Simulation summary

Crystal & Symmetry & System & Method & Remark & Result & lab value \\
\hline
MnFeCo6 & P4/mmm & - & DFT-PBE & - & total magnetic moment per atom 1.76 μ_B/atom & - \\
GaScO$_3$ & Pnma & - & optB88-vdW & doubtful: it includes the strain energy of another functional's geometry & energy difference ΔE with respect to the C2/m phase -20.77 meV per atom & - \\
NbYO$_4$ & P$\bar{4}$m2 & - & DFT-PBEsol & - & lowest zone-centre optic mode frequency (negative when imaginary) -191.7 cm⁻¹ & - \\
Ga2In3YN6 & Amm2 & - & DFT-PBEsol & - & ρ$_{calc}$ 7.593 g/cm^3; nearest-neighbor distance averaged over all atoms 2.137 angstrom; a 4.625 angstrom; b lattice parameter 4.632 angstrom; cell parameter along the c axis 13.41 angstrom; average distance from the Y site to its 6 nearest neighbors 2.328 angstrom & - \\
CoPdOS & R3m & +2.4% axial strain in the [0001] direction & DFT-PBE & - & strain energy 8.427 meV per atom; axial stress under uniaxial loading (tensile positive) 8.072 GPa & - \\
Co$_3$ScC & Pm$\bar{3}$m & - & SCAN & doubtful & density of states N(E) averaged over approximately E$_F$ ± 0.2 eV 0.372 states/eV per atom & - \\
CdI2-type ZrSe$_2$ & - & using the SnSe$_2$ cell parameters & mBJ & - & computed lowest direct band-gap energy E$_{dir}$ 1.141 eV & unstrained ZrSe2 (P-3m1): smallest direct gap 1.61 eV \\
La$_2$SSe$_2$ & P$\bar{6}$m2 & under biaxial strain of +2.4% in the (10$\bar{1}$0) plane & PET-MAD-S 1.6+D3(BJ) (machine-learned potential) & without LO-TO splitting & ω$_{max}$(Γ) 326 cm⁻¹ & - \\
Ag$_3$Pd$_2$Eu & P6$_3$22 & - & PBE+U & - & volume per atom 19.4 Å³/atom & - \\
Ga4Se3S & Pm & - & PBE0@PBE & - & computed lowest direct band-gap energy E$_{dir}$ 2.423 eV & - \\
PdAu & Fd-3m & - & DFT-r2SCAN & - & ΔH$_f$ -0.08 eV per atom & - \\
ordered Mg$_{0.4}$Zn$_{0.6}$O & Cm & +1.5% axial strain in the [100] direction & DFT (LDA) & - & electron effective mass m* 0.25 m_e & - \\